First-principles data

Q: What does rev-vdW-DF2 give for mercurous azide (HgN3) [P2_1/c]?
A: The average volume per atom is 16.5 Å³/atom.

Task: estimate the DFT-r2SCAN result for Gd3S2F4 [I4/mmm] (under uniaxial strain of +3% in the [001] direction).
Answer: net magnetization 2.29 μB/atom

Q: What does DFT-PBEsol give for Fe2HfO [Cmmm] (parallel spins)?
A: The net magnetization is 1.28 μB/atom.

Q: What does MS1 give for Bi2FeSrO6 [R3] (under uniaxial strain of +2% in the [0001] direction)?
A: The maximum site-projected spin moment is 4.046 Bohr magnetons.

Q: What does SCAN give for TiCuCdSe4 [I-4] (remark: doubtful: it includes the strain energy of another functional's geometry)?
A: The heat of formation is -0.60 eV atom⁻¹.

Q: What does HSE06+D3(BJ) give for C16H6Cl2N4 [P2_1/c] (external pressure of 4 GPa)?
A: The calculated minimum direct band gap is 2.143 eV and the hole eff. mass (directional harmonic avg.) is 1.992 m_0.

Q: What does DFT-PBEsol give for Ca7Sb3O2 [I4/mmm]?
A: The DOS within ~0.4 eV of E_F is 0.417 states/eV per atom, the Hill-averaged shear modulus G_H is 28.87 GPa, the E_Hill is 73.06 GPa, the elastic constant C11 is 101.0 GPa, the elastic constant C12 is 36.31 GPa and the elastic constant C13 is 39.33 GPa.

Task: estimate the DFT-r2SCAN result for NbMnGaC [P-6m2] (remark: doubtful).
Answer: average volume per atom 13.3 Å³/atom

Q: What does DFT-r2SCAN give for Nb3Mo2Cu2 [R3m] (at 3 GPa)?
A: The cell length a is 2.766 Å, the cell parameter along the c axis is 49.72 Å, the density is 9.036 g/cc, the average nearest-neighbor distance is 2.687 Å, the shortest Cu–X distance (X in the first shell) is 2.497 Å and the longest Cu–neighbour distance in the first coordination sphere is 2.766 Å.

Task: estimate the PET-OMat-S (machine-learned potential) result for Zr4Ga2S [C2/m].
Answer: Hill-averaged shear modulus G_H 67.80 GPa, E_Hill 169.9 GPa, ν (Hill average) 0.253, longitudinal sound speed in the polycrystalline material 5.624 km/s, polycrystalline transverse sound velocity 3.235 km/s and θ_D from elastic constants 396.4 K

Q: What does DFT-HSE06 give for double perovskite MoMgBa2O6?
A: The calculated band gap is 3.57 eV.
In the lab, it shows a band gap of 2.7 eV (powder, diffuse reflectance).

Task: estimate the DFT-HSE06 result for AgPd2Zn [Fm-3m].
Answer: DOS within ~0.2 eV of E_F 0.129 states/eV per atom

Task: estimate the DFT (LDA) result for Ga4Al3P4As3 [Imm2].
Answer: heat of formation -0.46 eV atom⁻¹

Task: estimate the revTPSS result for Sn2GeSSe5 [P3m1] (remark: doubtful: it includes the strain energy of another functional's geometry).
Answer: heat of formation -0.31 eV atom⁻¹

Q: What does TASK give for Sn2ZrS4Se2 [Cm]?
A: The conduction-band effective mass is 0.78 m_0.

Task: estimate the SevenNet-l3i5+D3(BJ) (machine-learned potential) result for LaNbO4 [I41/amd].
Answer: bulk modulus B_0 112 GPa
In the lab, LaNbO4 (C2/c) shows a bulk modulus of 111 GPa.

Q: What does DFT-r2SCAN give for Hg2GeS4 [I-42m] (remark: doubtful)?
A: The hole eff. mass (directional harmonic avg.) is 0.934 m_0.

Q: What does WC give for CoSnNi6 [P4/mmm]?
A: The calculated band gap is 0.00 eV.

Q: What does evGW0@PBEsol give for Sr2Ca2MgCdP4 [Cm] (-1% uniaxial strain along [100])?
A: The calculated band gap is 2.06 eV.

Q: What does DFT (LDA) give for C14H12N2O4 [P-1] (external pressure of 1.5 GPa) (remark: doubtful: it relaxed to a cell whose proportions differ from the given one's by over 8%)?
A: The conduction-band effective mass is 3.35 m_0.

Q: What does LDA (VWN) give for MnTi2Se4 [C2/m] (spins up-up-down)?
A: The net magnetization is 0.17 μB/atom.

Task: estimate the PET-OMat-S+D3(BJ) (machine-learned potential) result for Ga2In2Te3S3 [Cm].
Answer: average volume per atom 26.6 Å³/atom

Task: estimate the GFN1-xTB (tight binding) result for Ge4SiC5 [R3m] (external pressure of 4 GPa).
Answer: DOS within ~0.2 eV of E_F 0.165 states/eV per atom

Q: What does DFT-PBEsol give for Ba4Hf3RuO12 [P4/mmm]?
A: The net magnetization is 0.07 μB/atom.